Simulation summary

HSE06@PBE run on triclinic BiPF₁₀ (P1̄), biaxial ε∥ = +3%, (010) plane finished: calculated min. direct gap = 3.930 eV
revPBE run on tetragonal Lu₂ScAlO₆ (I4/m) finished: calculated min. direct gap = 3.724 eV
PBE0@PBE run on trigonal Li₂ZrF₆, biaxial ε∥ = +1%, (0001) plane finished: calculated min. direct gap = 10.40 eV
HSE06@PBE run on orthorhombic LiAuTe (Fddd), +3% strain applied along the [010] axis finished: calculated min. direct gap = 2.253 eV
HSE06@PBE run on hexagonal KGaGeO₄ (P6₃) finished: calculated min. direct gap = 5.146 eV
PBE0@PBE run on WZ InP, +3.6% strain applied along the [0001] axis finished: calculated min. direct gap = 1.695 eV [lab value: InP (P63mc): band gap 1.42 eV (nanostructure, 300 K, photoluminescence)]
PBE run on normal spinel Mg₂TiO₄ finished: calculated min. direct gap = 4.450 eV
GW (G0W0 from PBE) run on hexagonal B₂NAs (P6̄m2) finished: calculated min. direct gap = 0.744 eV